Computed values

We ran PBE0 on stibnite Sb2S3 (Pnma) (on the r2SCAN+rVV10 structure) and found that its theoretical energy band gap is 2.44 eV. As measured, it has a band gap of 1.62 eV.
We ran DFT (r2SCAN) on cubic nickel disulfide and found that its theoretical energy band gap is 0.55 eV. When it is measured, the band gap is 0.3 eV (pyrite).
When InBiBa2S5 (Cmc21, no. 36) (using the r2SCAN-rVV10 relaxed structure) is calculated with HISS, the theoretical energy band gap is 2.61 eV. Measurements on it find an optical gap of 1.55 eV (powder, 298 K, diffuse reflectance).
When ZnGdCsTe3 (Cmcm, no. 63) is calculated with r2SCAN+rVV10, corrected for spin-orbit coupling, the theoretical energy band gap is 1.54 eV. When it is measured, the optical gap is 2.13 eV (at an unstated temperature, by optical absorption, on a single crystal).
We ran PBE+D3 on rhodium(III) sulfide (Pbcn, no. 60) and found that its theoretical energy band gap is 0.24 eV. When Rh2S3 (Pbcn) is measured, the band gap is 0.8 eV (orthorhombic, thermal gap).
When vanadium(III) oxychloride (Pmmn, no. 59) (geometry from r2SCAN+U with rVV10 dispersion) is calculated with G0W0 from r2SCAN with spin-orbit coupling, the theoretical energy band gap is 2.18 eV. Measurements on VOCl (Pmmn) find a band gap of 2.1 eV.
We ran optB86b-vdW on monoclinic potassium hexafluoroyttrate and found that its theoretical energy band gap is 6.68 eV.
We ran r2SCAN0 on Pb3B3O10N (Pnma, no. 62) (structure from r2SCAN relaxation) and found that its theoretical energy band gap is 5.50 eV.
We ran B3LYP on Na2ZnGe2S6 (Cc) (on the r2SCAN structure) (remark: it relaxed far from the starting structure) and found that its theoretical energy band gap is 3.77 eV. Experimentally, Na2ZnGe2S6 (Cc) has a band gap of 3.25 eV.
We ran HSE06 with spin-orbit coupling on calcite-type gallium borate (structure from r2SCAN relaxation) and found that its theoretical energy band gap is 6.25 eV.
We ran r2SCAN+D4 on thorium oxyselenide (P4/nmm, no. 129) and found that its theoretical energy band gap is 1.20 eV. Experimentally, ThOSe (P4/nmm) has a band gap of 1.65 eV (single crystal, single-crystal optical absorption).
When 1T-zirconium diselenide (using the r2SCAN-rVV10 relaxed structure) is calculated with r2SCAN with spin-orbit coupling, the theoretical energy band gap is 0.48 eV. Experimentally, it has a band gap of 1.1 eV (1T).